First-principles data

| crystal | space group | system | functional | remark | result | measured |
|---|---|---|---|---|---|---|
| LuCo3B2 | P6/mmm | - | r²SCANh | - | atomic volume 11 Å3/atom | volume 10.77 Å³/atom (diffraction) |
| Sn₄As₃ | R3̄m, rhombohedral | - | BEEF-vdW | without LO-TO splitting | top zone-centre optical mode 162 cm-1 | Sn4As3 (R3m): highest zone-centre phonon 178 cm⁻¹ (single crystal, polarized Raman) |
| Ba3InS4Cl | I4/mcm | - | HSE06 hybrid DFT | - | unit-cell parameter a 8.406 angstrom; c 14.459 angstrom | a = 8.361, c = 14.381 Å (296 K, diffraction) |
| sinoite (disilicon dinitride oxide) | - | - | HSE06+D3 | - | calculated band-gap energy 6.8 eV | - |
| half-Heusler HoNiSb | - | - | r2SCAN meta-GGA | - | atomic volume 21 Å3/atom | volume 20.46 Å³/atom (diffraction) |
| stibnite antimony(III) sulfide | - | - | rVV10 | - | heat of formation -0.3 eV per atom | formation enthalpy -151.4 kJ/mol (stibnite, 298.15 K) |
| gahnite (zinc aluminate) | - | - | HSE06+D3 | - | atomic volume 9 Å3/atom | volume 9.46 Å³/atom (diffraction) |
| Bi₇O₅F₁₁ | C2, monoclinic | - | r²SCAN+rVV10 | - | energy of cohesion 4.07 eV per atom | - |
| PbAlO(BO₃) | Pnma, orthorhombic | - | B3LYP | - | bulk modulus B0 76 GPa | - |
| Li4GeS4 | Pnma | - | BEEF-vdW | - | atomic volume 19 Å3/atom | volume 18.59 Å³/atom (diffraction) |
| Nb₂AlC MAX phase | - | - | PBE0 | - | heat of formation -0.7 eV per atom | - |
| B3 beryllium telluride | - | - | HSEsol | - | isotropic shear modulus 44.2 GPa; isotropic Young's modulus 107 GPa; ν_iso 0.214; second-order elastic constant C11 106 GPa; second-order elastic constant C12 40.9 GPa; second-order elastic constant C13 40.9 GPa | BeTe (F-43m): C11 89 GPa (film, Raman frequencies of folded acoustic phonons) |
| Nb₄AlC₃ MAX phase | - | - | HSE06+D3 | - | atomic volume 12 Å3/atom | - |
| chalcopyrite CdSnAs2 | I-42d | - | r2SCAN meta-GGA | - | unit-cell parameter a 6.149 angstrom; c 12.023 angstrom | a = 6.09, c = 11.94 Å |
| BaCoF₄ | Cmc2₁, orthorhombic | lattice parameters and atomic positions from r2SCAN+U | HSE06 hybrid DFT | on the structure from r²SCAN+U | high-frequency dielectric constant ε∞ 2.36 | - |
| corundum-type V2O3 | R-3c | - | B3LYP | - | isotropic shear modulus 93.6 GPa; isotropic Young's modulus 245 GPa; ν_iso 0.309; second-order elastic constant C11 341 GPa; second-order elastic constant C12 146 GPa; second-order elastic constant C13 152 GPa | shear modulus 81.2 GPa (α-Al2O3 type (trigonal), single crystal, 298 K, Hill average, ultrasonic pulse), Poisson's ratio 0.294 (α-Al2O3 type (trigonal), single crystal, 298 K, Hill average, ultrasonic pulse), C11 216 GPa (trigonal, single crystal, 293 K, ultrasonic), C12 71 GPa (trigonal, single crystal, 293 K, ultrasonic), C13 150 GPa (high-temperature metallic phase, 273 K) |